Mn2Sb2O7 (Fd-3m): theory against experiment

Lattice constant a: calculated: PBE+U 10.29 Å | measured: 10.12 Å (X-ray powder diffraction)